| compound | symmetry | case | method | remark | result | experimental value |
|---|---|---|---|---|---|---|
| PdNiIn3 | P-3m1 | (11-20) surface, 4.4 Å film | r2SCAN meta-GGA | - | work function 4.40 eV | - |
| AgF | P6_3/mmc | - | PET-MAD-S 1.6 (machine-learned potential) | - | cell volume per atom 14.3 Å^3/atom | AgF (Fm-3m): volume 14.89 Å³/atom (diffraction) |
| Hf4In2BN | P-3m1 | (10-10) surface, film 5.8 angstroms in thickness | HSE06 hybrid DFT | - | work function 4.15 eV | - |
| MoRu2Ni2 | Fmm2 | - | DFT (PBEsol) | - | cell volume per atom 12.6 Å^3/atom | - |
| BaSi2 | C2/m | (010) surface, film 6.3 angstroms in thickness | DFT (PBEsol) | - | work function 2.69 eV | - |
| ZrTi5C6 | C2/m | neutral C vacancy (site 1 of 2), 36-atom host supercell | DFT (PBEsol) | - | density of states N(E) averaged over approximately E_F ± 0.4 eV 0.216 states/eV per atom | - |
| RhPdNiAl | F-43m | (110) surface, film 6.3 angstroms in thickness | HSE06 hybrid DFT | - | density of states N(E) averaged over approximately E_F ± 0.2 eV 0.198 states/eV per atom; spin polarization near the Fermi level 13.89 %; maximum atom-resolved spin moment 1.349 Bohr magnetons | - |
| MnFe4Al3 | P4/mmm | (110) surface, film 4.0 angstroms in thickness | r2SCAN meta-GGA | doubtful | surface formation energy 1.38 J/m2 | - |
| NaCl-type NpN | - | Ti substituting for Np, substitution level 1/16 | DFT (PBEsol) | - | density of states N(E) averaged over approximately E_F ± 0.4 eV 1.876 states/eV per atom; spin polarization near the Fermi level 66.54 %; total spin magnetic moment of the cell 40.76 Bohr magnetons; maximum atom-resolved spin moment 2.386 Bohr magnetons | - |
| AlSiP | Cm | - | r2SCAN meta-GGA | - | calculated band gap 1.38 eV | - |
| Zr4Co | Ibam | (010) surface, 12.6 Å film | DFT-LDA | doubtful: it includes the strain energy of another functional's geometry | surface formation energy 1.76 J/m2 | - |
| V5Ir4Pt | P4/mmm | (110) surface, 7.7 Å film | DFT (PBEsol) | - | work function 4.92 eV | - |
| half-Heusler MgPdSb | - | (110) surface, film 6.6 angstroms in thickness | DFT-LDA | - | density of states N(E) averaged over approximately E_F ± 0.2 eV 0.625 states/eV per atom | - |
| Mn3Si4 | I4/mmm | Zn substituting for Si (next to 8 Mn and 6 Si), substitution level 1/20 | DFT (PBEsol) | - | lattice parameter a 2.890 Å; length of lattice vector c 18.36 Å; ⟨d⟩ from the doped site to its 14 NNs 2.629 Å; change in average atomic volume 0.963 % | - |
| orthorhombic MnAl6 | - | Si substituting for Al (site 1 of 3), substitution level 1/36 | DFT (PBEsol) | - | density of states N(E) averaged over approximately E_F ± 0.4 eV 0.323 states/eV per atom | - |
| TiNb2Ga3 | P2/m | - | DFT (PBEsol) | - | density of states N(E) averaged over approximately E_F ± 0.4 eV 0.484 states/eV per atom | - |
| Hf3RuCu2 | P4/mmm | - | r2SCAN meta-GGA | - | density of states N(E) averaged over approximately E_F ± 0.2 eV 0.903 states/eV per atom | - |
| Pb3Sn2Se5 | Immm | (100) surface, film 8.5 angstroms in thickness | r2SCAN meta-GGA | - | ionization potential 4.63 eV | - |
| DyAgPb | P6_3mc | - | TASK | - | total magnetic moment per atom 1.62 μB/atom | - |
| SrZn2P2 | I4/mmm | (100) surface, 11.7 Å film | HSE06 hybrid DFT | - | EA 3.31 eV | - |
| FeNi5 | P4/mmm | - | r2SCAN meta-GGA | - | heat of formation -0.03 eV per atom | - |
| Rb2CdZnF6 | Fm-3m | - | r2SCAN-L | - | E_onset (α = 10 μm⁻¹) 5.742 eV; reflectivity R(λ = 589 nm) 4.739 %; 589 nm refractive index 1.556; imaginary part of the refractive index at 589 nm 0.000; 193 nm refractive index 1.703; imaginary part of the refractive index at 193 nm 0.615 | - |
| InGaSe3 | P2_1/m | two-dimensional (2D) nanosheet, 3-layer stack | DFT-LDA | doubtful | EA 4.72 eV | - |
| Zr6In2N | Fm-3m | (111) surface, film 5.1 angstroms in thickness | HSE06 hybrid DFT | doubtful | density of states N(E) averaged over approximately E_F ± 0.2 eV 0.927 states/eV per atom | - |
| CsLiTiF6 | P312 | (11-20) surface, film 10.6 angstroms in thickness | N12-SX | - | calculated direct gap E_g,dir 4.344 eV | - |
| Ba5Cr5O14 | P-3m1 | - | PBEsol+U+SOC | not the ground state | maximum atom-resolved spin moment 2.810 Bohr magnetons; maximum on-site orbital magnetic moment (absolute value) 0.056 Bohr magnetons | ordered moment 2.1 μB (5-layer polytype, for Cr, 5 K, neutron powder diffraction) |
| Y5PdCu4 | P4/mmm | - | DFT (PBEsol) | - | cell volume per atom 20.2 Å^3/atom | - |
| MgVO3 | Cmcm | Ni substituting for V, 16.7% Ni | r2SCAN meta-GGA | - | calculated max. energy gap near E_F 0.799 eV; calculated ε(lowest unoccupied) − ε(highest occupied) 0.088 eV | - |
| Hf2VS3Se3 | P1 | neutral Hf vacancy (next to 3 S and 3 Se), 36-atom host supercell | DFT-LDA | - | density of states N(E) averaged over approximately E_F ± 0.4 eV 0.368 states/eV per atom; total spin magnetic moment of the cell 0.004 Bohr magnetons; maximum atom-resolved spin moment 0.009 Bohr magnetons | - |
| RhAuCu2 | P4/mmm | - | optB88-vdW | - | density of states N(E) averaged over approximately E_F ± 0.4 eV 0.924 states/eV per atom | - |
| Nb3Se | Pm-3n | - | HSE06 hybrid DFT | - | density of states N(E) averaged over approximately E_F ± 0.4 eV 0.452 states/eV per atom | - |
| Ti7Cu3Al4 | P4mm | Sn substituting for Al (site 2 of 4), 25% Sn-doped | LAK | - | density of states N(E) averaged over approximately E_F ± 0.4 eV 0.922 states/eV per atom | - |